Computed values

hexagonal lead dichloride (PbCl2) (P6_3mc, no. 186) | GW (G₀W₀@PBE) | computed minimum direct band gap 4.837 eV; vs experiment: PbCl2 (orthorhombic, Pnma): band gap = 4.88 eV (298 K)
PbGe9 (R3m) | MACE-MPA-0 (machine-learned potential) | Hill shear modulus 30.35 GPa | Hill Young's modulus EH 78.45 GPa | C11 109.3 GPa | C12 41.39 GPa | C13 37.31 GPa | C33 115.9 GPa
monoclinic CdHg5S6 (Pm, no. 6), -1.5% (001) biaxial strain | DFT (PBE) | maximum first-shell Hg–neighbour separation r_max 2.585 Å | strain component in the direction normal to (001) 1.287 %
platinum (Pt) | AM05 | volume 14.9 Å³ per atom; vs experiment: volume = 15.09 Å³/atom (diffraction)
rhombohedral LaYAl2O6 (R32, no. 155), -0.8% (0001) biaxial strain | HSE06@PBE | computed electronic band gap 6.60 eV
hexagonal IrAl3 (P-6m2, no. 187) | PET-OMAD-S (machine-learned potential) | B0 114 GPa
MgReAs2 (R3m) | rev-vdW-DF2 | volume 23.6 Å³ per atom
tetragonal strontium titanium oxide (I4/mcm, no. 140), under uniaxial strain of +1.5% in the [001] direction | rigid-ion Morse (force field) (remark: doubtful) | strain-induced change in total energy 1.358 meV/atom | uniaxial stress σ (positive in tension) 2.389 GPa
trigonal SnSi4C3Ge2 (P3m1, no. 156), pressure: 5 GPa | PET-MAD-S 1.6 (machine-learned potential) | volume 14.7 Å³ per atom
hexagonal ScVAlC (P-6m2, no. 187), under uniaxial strain of -3% in the [11-20] direction | DFT (PBEsol) | volume 13.7 Å³ per atom
trigonal Al4TeSe2S (P3m1, no. 156), same cell size and shape as Ga4TeSe2S | DFT (PBE) | computed minimum direct band gap 1.284 eV
orthorhombic Si2GeO6 (C222, no. 21) | PBE+D3(BJ) | volume 14.6 Å³ per atom
monoclinic ordered Sc0.75Al0.25N (P2_1/m, no. 11) | PET-OMat-S (machine-learned potential) | volume 10.8 Å³ per atom
MnFeCo3Pd3 (Pmmm), +4.5% shear strain between [100] and [001] | DFT-LDA | density of states within about 0.2 eV of the Fermi energy 1.274 states/eV per atom | near-EF spin polarization -3.02 % | max. atomic spin moment ms 2.847 Bohr magnetons | strain-induced change in total energy 10.68 meV/atom | σ_shear 6.348 GPa
monoclinic Sr3CoNb2O9 (C2, no. 5) | PBE+U | computed k-mesh bandgap (can be wider than the actual bandgap, values under 0.1 eV given as 0) 1.84 eV
monoclinic GeCSi10 (Cm, no. 8) | DFT (PBE) | distance from germanium to the closest atom in its first coordination shell 2.210 Å | maximum first-shell Ge–neighbour separation r_max 2.454 Å